DFT results

[DFT (PBE)] PbAlB2O5F (Pmn21): net spin moment = 0.00 μB per atom
[DFT (r2SCAN)] NaPt3B (P6/mmm): rigidity modulus = 42 GPa, elastic modulus = 116 GPa
[DFT (r2SCAN)] RbMoS2 (R-3m): density = 4.49 g/cm3, energy of cohesion = 4.04 eV/atom
[DFT (r2SCAN)] MgPtC₂N₂ (R3̄m): cell volume per atom = 12.1 Å^3/atom
[hybrid DFT (HSE06)] U₃BaCs₄O₁₂ (R3̄m): calculated band gap = 3.75 eV
[hybrid DFT (HSE06)] Mo₃W₃Rb₂Te₆ (P6̄): calculated band gap = 0.38 eV
[r²SCAN+U] Fe₂Na₂O₅ (Pbam): E_f = -1.46 eV/atom
[r²SCAN+rVV10] PtK₂Te (Cmcm): E_f = -0.73 eV/atom
[r²SCAN+rVV10] TiVO4 (Cmc21) (remark: the magnetic order is undecided): largest local moment = 0.83 Bohr magnetons
[hybrid DFT (HSE06)] ScSmRb₂Te₄ (R3̄m) (remark: 4f levels left out): calculated direct gap Eg^dir = 2.27 eV
[r²SCAN+rVV10] NbLiN₂ (P6₃/mmc): bulk modulus K = 150 GPa
[r²SCAN+U] Co₇ZnO₈ (P3m1): cell volume per atom = 11.9 Å^3/atom
[DFT (r2SCAN)] LuZr2Ga3 (Cmcm): net spin moment = 0.00 μB per atom
[hybrid DFT (HSE06)] Rb2PoCl6 (P42/m): calculated band gap = 4.57 eV
[DFT (r2SCAN)] Sr₃P₄O₁₃ (P1): ε∞ (r2SCAN) = 2.55
[r²SCAN+U] UCa₃O₆ (P2₁/c): net spin moment = 0.00 μB per atom
[DFT (r2SCAN)] ScPt2Si2 (Pbcm): density = 10.55 g/cm3, energy relative to competing phases = 67 meV per atom, energy of cohesion = 5.93 eV/atom, N(EF) = 0.27 per eV per atom
[hybrid DFT (HSE06)] NiBaF₆ (R3̄m): calculated band gap = 4.06 eV
[DFT (r2SCAN)] SnCd₂K₄As₄ (I4̄2m): net spin moment = 0.00 μB per atom
[r²SCAN+rVV10] HfMgF₆ (Fm3̄m): cell volume per atom = 15.6 Å^3/atom
[DFT (r2SCAN)] L12 Rh₃Nb, no spin: cell volume per atom = 14.4 Å^3/atom; vs expt.: Rh3Nb (Pm-3m): volume = 14.34 Å³/atom (diffraction)
[DFT (r2SCAN)] Ru₉ReV₂ (R3m): E_f = -0.10 eV/atom
[DFT (r2SCAN)] SnAu₃Na₂ (R3̄m): net spin moment = 0.00 μB per atom
[hybrid DFT (HSE06)] Ba(OH)Cl·2H₂O (P4/nmm): calculated band gap = 6.60 eV
[r²SCAN+U+rVV10] Fe₂K₃Cl₉ (Cm): calculated direct gap Eg^dir = 2.13 eV
[DFT (r2SCAN)] YbTlI₃ (R3̄): density = 5.22 g/cm3, energy relative to competing phases = 22 meV per atom, energy of cohesion = 2.91 eV/atom
[DFT (r2SCAN)] half-Heusler MnPtSn (F-43m): modulus of the electron spin polarization P(EF) = 26 %
[r²SCAN+rVV10] rhombohedral Bi₂Se₃: calculated monolayer Eg,dir − Eg = 0.35 eV, single-layer E_vac − E_VBM (E_vac − EF for a metal) = 6.20 eV, vacuum level offset ΔE_vac between the two sides of an isolated layer = 0.00 eV, calculated band gap shift of the free-standing single layer relative to the bulk = 0.59 eV, net magnetic moment per unit area of a freestanding monolayer = 0 μB per nm²
[DFT (r2SCAN)] Co₂MnB (Pna2₁): E_f = -0.15 eV/atom
[DFT (r2SCAN)] Hg₂Ag₅O₆ (C2/m): density = 7.06 g/cm3, energy relative to competing phases = 113 meV per atom, energy of cohesion = 2.61 eV/atom, N(EF) = 0.45 per eV per atom
[DFT (r2SCAN)] Be₃CuIr₂ (P3̄m1), no spin: bulk modulus K = 229 GPa
[DFT (r2SCAN)] KAuC₂N₂ (R3̄): density = 3.58 g/cm3, energy relative to competing phases = 114 meV per atom, energy of cohesion = 4.98 eV/atom; vs expt.: density = 3.452 g/cm³